First-principles data

tetragonal Nb$_{2}$ZnSe$_{6}$ (space group P4$_{2}$/mnm) | DFT-PBEsol | average volume per atom 23.3 Å3/atom
In3Ga (space group Cmmm) | PET-OMat-S (machine-learned potential) | average volume per atom 25.3 Å3/atom
NbSTe (space group R3m) | r2SCAN+D3(BJ) | average volume per atom 23.2 Å3/atom
orthorhombic KAsO$_{2}$ (potassium metaarsenite) (space group Pbcm), +1% biaxial strain in the (100) plane | MACE-MPA-0 (machine-learned potential) | average volume per atom 19.8 Å3/atom [lab value: unstrained KAsO2 (Pbcm): volume = 18.03 Å³/atom (diffraction)]
cubic PtGe (platinum monogermanide) (space group P2$_{1}$3) | DFT-PBEsol | average volume per atom 16.4 Å3/atom [lab value: PtGe (Pnma): volume = 16.08 Å³/atom (diffraction)]
tetragonal BiNaCs$_{2}$F$_{6}$ (space group P4/mmm) | DFT-PBEsol | average volume per atom 19.9 Å3/atom [lab value: BiNaCs2F6 (Fm-3m): volume = 19.40 Å³/atom (diffraction)]
tetragonal Cu$_{4}$TlSe$_{3}$ (space group P4/mmm), -1% uniaxial strain along [001] | DFT-PBEsol | average volume per atom 18.5 Å3/atom
cubic Ni (nickel) (space group Fm$\bar{3}$m) | DFT (LDA) | average volume per atom 10.1 Å3/atom [lab value: volume = 10.94 Å³/atom (293 K, diffraction)]